rhodochrosite (MnCO3) (R-3c): calculated and measured properties

C44: calculated: B3LYP 38.3 GPa; rev-vdW-DF2 40.6 GPa; RPBE 27.6 GPa; vdW-DF2 35.1 GPa; PBE+U 35.3 GPa; hybrid DFT (HSE06) 40.2 GPa; DFT (r2SCAN) 42.2 GPa; r2SCAN+D4 43.5 GPa; revPBE 28.8 GPa; optB88-vdW 40.8 GPa; DFT (LDA) 47.8 GPa; DFT-PBE 33.2 GPa; PBE0 40.5 GPa; DFT-PBEsol 40.2 GPa | expt.: 44.5 GPa (Brillouin scattering)
C33: calculated: DFT (LDA) 135 GPa; DFT (r2SCAN) 124 GPa; revTPSS 114 GPa; r2SCANh 130 GPa; LAK 130 GPa; hybrid DFT (HSE06) 124 GPa; vdW-DF-cx 119 GPa; HSEsol 130 GPa; r2SCAN+U 124 GPa; DFT-PBEsol 122 GPa; DFT-PBE 112 GPa; PBE+U 109 GPa; PBE0 124 GPa; B3LYP 121 GPa | expt.: 133 GPa (Brillouin scattering)
Highest zone-center phonon (calculated without LO-TO splitting): calculated: MACE-MPA-0 (machine-learned potential) 1335 cm⁻¹; r2SCAN+U 1425 cm⁻¹; PBEsol+U 1412 cm⁻¹; DFT-PBE 1366 cm⁻¹; DFT-PBEsol 1411 cm⁻¹ | expt.: 1414 cm⁻¹ (single crystal, Raman); 1419 cm⁻¹ (rhodochrosite (calcite type), 300 K, Raman spectroscopy)
Curie-Weiss temperature: calculated: r2SCAN+U -49 K; r2SCAN+U fit to orders -49 K | expt.: -40 K; -64.5 K
Lattice thermal conductivity at 300 K: calculated: r2SCAN+U 6.7 W/(m K) | expt.: 3.85 W/(m K) (thermal conductivity, polycrystal, 97% dense, 304 K, measured on a machined disk)
Formation energy: calculated: r2SCAN+U -1.855 eV/atom; SCAN -1.74 eV/atom; RPBE -1.344 eV/atom; DFT-PBE -1.413 eV/atom; PBE0 -1.755 eV/atom; B3LYP -1.79 eV/atom; revTPSS -1.413 eV/atom; DFT (r2SCAN) -1.742 eV/atom; PBE+U -2.014 eV/atom; PET-OMATPES (a learned potential that was trained on r2SCAN), at its own relaxed structure and not DFT's -1.73 eV/atom; DFT-PBEsol -1.432 eV/atom; revPBE -1.332 eV/atom; DFT (LDA) -1.56 eV/atom; hybrid DFT (HSE06) -1.746 eV/atom | expt.: -892.9 kJ/mol, or -1.851 eV/atom (formation enthalpy, rhodochrosite, 298.15 K); -894.1 kJ/mol, or -1.853 eV/atom (formation enthalpy, hexagonal); -895 kJ/mol, or -1.86 eV/atom (formation enthalpy, 298 K); -889.3 kJ/mol, or -1.843 eV/atom (formation enthalpy, rhodochrosite, 298 K)